formula & space group & system & method & result & measured \\
\hline
tetragonal Al2BaTe4 & P4/nbm, no. 125 & - & diffusion Monte Carlo on cohesion (with LDA's fixed nodes) & DMC atomization energy per atom 3.78 eV per atom & - \\
orthorhombic FeMnNaO3 & C222, no. 21 & - & r²SCAN+U & mass density 3.82 g/cm^3; energy above the convex hull of competing phases 44 meV atom⁻¹ & - \\
BaRh3O6 & Cmcm & - & PBEsol, quasi-harmonic to first order & mean linear thermal expansivity at 300 K calculated with the PBEsol functional 6.0 ppm/K; average αL (PBEsol, 300–1000 K) 7.0 ppm/K; Grüneisen γ (PBEsol, 300 K) 0.77 & - \\
orthorhombic BrGeN & Pca2_1, no. 29 & - & HSE & calculated electronic band gap 4.0 eV & - \\
tetragonal lead iodide & P4_2/mnm, no. 136 & - & r²SCAN+rVV10 & ΔEf -0.7 eV per atom & PbI2 (CdI2 type, P-3m1): formation enthalpy = -175 kJ/mol \\
ZnSO4 & P-1 & - & r²SCAN & mass density 2.10 g/cm^3; energy above the convex hull of competing phases 40 meV atom⁻¹; cohesion energy 4.16 eV per atom & ZnSO4 (Pnma): cohesive energy = 2389 kJ/mol (atomisation enthalpy at 298 K); ZnSO4 (orthorhombic, Pnma): density = 3.8 g/cm³ (298 K) \\
orthorhombic AuRbSe & Pmma, no. 51 & - & HSE & calculated electronic band gap 2.0 eV & - \\
LaRuCdH6 & F-43m & - & r²SCAN & H s partial density of states at the Fermi level 0.071 per eV per atom of any kind & - \\
orthorhombic Ba2FeO6Ti & Pmmm, no. 47 & - & r²SCAN+U & largest atom-resolved magnetic moment 3.84 μB; magnetisation μ0M 0.37 T; unsigned degree of spin polarisation at EF 92 %; FM stabilisation energy against the most favourable competing order 21 meV per magnetic atom & - \\
cubic BaIrP & P2_13, no. 198 & - & r²SCAN & ΔEf -1.1 eV per atom & - \\
tetragonal S4SiSn & I-4, no. 82 & - & r²SCAN+rVV10 & ΔEf -0.6 eV per atom & - \\
trigonal BiCl6Y & P-3, no. 147 & - & HSE & calculated electronic band gap 4.7 eV & - \\
rhombohedral MgO2Zn & R-3m, no. 166 & - & HSE & cell volume per atom 10 Å^3/atom & - \\
trigonal Ba2GaHSn3 & P3m1, no. 156 & - & r²SCAN & mass density 5.68 g/cm^3; energy above the convex hull of competing phases 9 meV atom⁻¹ & - \\
CeRe2O7 & Cmcm & - & r²SCAN+U & ΔEf -2.2 eV per atom & - \\
LaCrO3 & Pnma & - & r²SCAN & mass density 6.76 g/cm^3; energy above the convex hull of competing phases -128 meV atom⁻¹; cohesion energy 6.37 eV per atom & density = 6770 kg/m³, or 6.77 g/cm³ (298 K, theoretical density from lattice constants) \\
cubic CsPdRb & F-43m, no. 216 & - & r²SCAN & net spin moment 0.0 μB per atom & - \\
orthorhombic B3IrRh5Ru & Cmc2_1, no. 36 & - & r²SCAN & cell volume per atom 12 Å^3/atom & - \\
tetragonal As2CuLu & P4/nmm, no. 129 & - & r²SCAN+rVV10 & cell volume per atom 18 Å^3/atom & - \\
tetragonal thallium pertechnetate & - & - & r²SCAN & mass density 5.66 g/cm^3; energy above the convex hull of competing phases -123 meV atom⁻¹; cohesion energy 4.75 eV per atom & - \\
tetragonal B2MnMo & I4_1md, no. 109 & - & r²SCAN & mass density 7.48 g/cm^3; energy above the convex hull of competing phases 28 meV atom⁻¹; cohesion energy 5.78 eV per atom; electronic density of states at the Fermi level N(EF) 0.34 per eV per atom & - \\
tetragonal BaP4Pd2 & I4/mmm, no. 139 & - & HSE & calculated electronic band gap 0.0 eV & - \\
tetragonal lanthanum niobate & I4_1/amd, no. 141 & - & r²SCAN+rVV10 & cell volume per atom 16 Å^3/atom & LaNbO4 (C2/c): volume = 13.85 Å³/atom (diffraction) \\
ZnFeS2 & P3m1 & - & r²SCAN & net spin moment 0.0 μB per atom & - \\
Lu2Ni11Si6 & R-3m & no spin & r²SCAN & cell volume per atom 12 Å^3/atom & - \\
Cr3Si-type Nb3Rh & - & - & r²SCAN & cell volume per atom 17 Å^3/atom & volume = 16.73 Å³/atom (diffraction) \\
GdTiN2 & R-3m & - & r²SCAN & B0 215 GPa & - \\
ReF4 & I4/m & - & r²SCAN & mass density 6.43 g/cm^3; cohesion energy 4.39 eV per atom & ReF4 (tetragonal): density = 7.49 g/cm³ (298 K) \\
rhombohedral Ir3Sr2Zn14 & R-3m, no. 166 & - & r²SCAN & cell volume per atom 16 Å^3/atom & - \\
cubic Ag2FeO4 & Fd-3m, no. 227 & - & r²SCAN+rVV10 & largest atom-resolved magnetic moment 1.38 μB; magnetisation μ0M 0.00 T; FM stabilisation energy against the most favourable competing order -11 meV per magnetic atom & - \\
FeSbO4 & P-421m & - & r²SCAN & ΔEf -1.6 eV per atom & - \\
monoclinic Ba2BiIO3 & P2_1, no. 4 & - & r²SCAN+rVV10 & mass density 6.43 g/cm^3; energy above the convex hull of competing phases -11 meV atom⁻¹; cohesion energy 4.73 eV per atom & - \\